Calculated properties

Compound  Space group  System  Method  Remark  Result  measured
MoWC  No. 33  -  PET-OMat-S (machine-learned potential)  -  ΔEf -0.13 eV per atom  -
InGa4AlN6  Cm  -  PW91  -  computed direct band gap 1.782 eV  -
chalcopyrite AgAlSe2  I-42d  -3% biaxial strain in the (100) plane  PBE0@PBE  -  computed direct band gap 2.836 eV  unstrained AgAlSe2 (I-42d): band gap 2.55 eV
ferroelectric lithium niobate  -  -3% uniaxial strain along [1-100]  MACE-MPA-0+D3(BJ) (machine-learned potential)  -  E_strain 4.964 meV/atom; σ (uniaxial, tension positive) -5.026 GPa  -
Al3Ga2PAs4  R3m  -  PET-OMat-S (machine-learned potential)  -  elastic tensor component C44 36.00 GPa; Poisson's ratio from the Hill-averaged bulk and shear moduli 0.246; calculated Vickers hardness (empirical relation) 6.158 GPa; polycrystalline longitudinal sound velocity 5.524 km s⁻¹; transverse wave speed cT in a polycrystalline solid 3.206 km s⁻¹; Debye temperature from elastic constants 372.1 K  -
Cd4SeSTe2  Pm  -1.2% biaxial strain in the (001) plane  PET-OMat-S (machine-learned potential)  -  E_strain 1.747 meV/atom; mean in-plane stress σ∥ (positive = tensile) -0.731 GPa  -
C3Si  No. 115  -  r2SCAN meta-GGA  -  Debye temperature from elastic constants 1493 K  -
La3InC  Pm-3m  -  AM05  -  computed band gap 0.00 eV  -
AlB5P6  No. 38  at 6 GPa  GFN1-xTB (tight binding)  -  density of states within about 0.4 eV of the Fermi energy 0.106 states/eV per atom  -
Al2PAs  No. 156  -1% biaxial strain in the (0001) plane  DFT-LDA  without LO-TO splitting  highest phonon wavenumber at q = 0 (without LO–TO splitting) 469 1/cm  -
In3GaAs4  Amm2  -  MACE-MPA-0 (machine-learned potential)  -  V/N 28.3 Å³ per atom  -
Zn3Be3S4Se2  No. 8  +1% uniaxial strain along [001]  HSE06@PBE  -  computed direct band gap 3.908 eV  -
CrTaN2  No. 164  -  DFT-LDA  -  density of states within about 0.2 eV of the Fermi energy 0.599 states/eV per atom; average Fermi velocity 3.643 10⁵ m/s; maximum site-projected spin moment 0.000 Bohr magnetons  -
Al4GeO8  C2/m  -  r2SCAN meta-GGA  -  computed direct band gap 4.826 eV  -
cubic perovskite HgCsF3  No. 221  -1.2% biaxial strain in the (001) plane  PET-OMat-S (machine-learned potential)  -  V/N 20.1 Å³ per atom  unstrained HgCsF3 (Pm-3m): volume 19.09 Å³/atom (diffraction)
Al4Mn2O9  No. 55  -  PBE+U  -  a 7.530 Å; unit cell dimension b 7.813 Å; c-axis lattice parameter 6.235 Å  -
AlIn2P3  No. 156  -  MACE-MPA-0 (machine-learned potential)  -  GH 33.23 GPa; Young's modulus (Voigt–Reuss–Hill average) 87.22 GPa; elastic tensor component C11 131.2 GPa; elastic tensor component C12 55.25 GPa; elastic tensor component C13 45.59 GPa; elastic tensor component C33 142.0 GPa  -
Ba2Sb  No. 139  +3.6% shear strain between [110] and [001]  GGA-PBE  -  density of states within about 0.2 eV of the Fermi energy 0.601 states/eV per atom; E_strain 2.023 meV/atom; stress in shear 0.419 GPa  -
CdZnSn2O6  R3  -  GGA-PBE  -  mh* (harmonic average over directions) 2.541 m₀  -
thortveitite (scandium disilicate)  -  +3% biaxial strain in the (001) plane  GLLB-SC  -  computed band gap 7.66 eV  -
fluorite-type cobalt disilicide  No. 225  +2.4% biaxial strain in the (001) plane  CHGNet 0.3.0 (machine-learned potential)  -  V/N 13.0 Å³ per atom  unstrained CoSi2 (Fm-3m): volume 12.87 Å³/atom (diffraction)
sigma-phase AlTa2  -  -  GGA-PBEsol  -  density of states within about 0.4 eV of the Fermi energy 0.623 states/eV per atom  -
HfZr2N3  I4/mmm  -  PET-MAD-S 1.6 (machine-learned potential)  -  V/N 12.0 Å³ per atom  -
Fe4ZnMnO8  No. 216  -  PBE+U  -  net spin moment 1.07 μB per atom  Mn0.5Zn0.5Fe2O4 (alloy, spinel, Fd-3m): saturation moment per atom 1 μB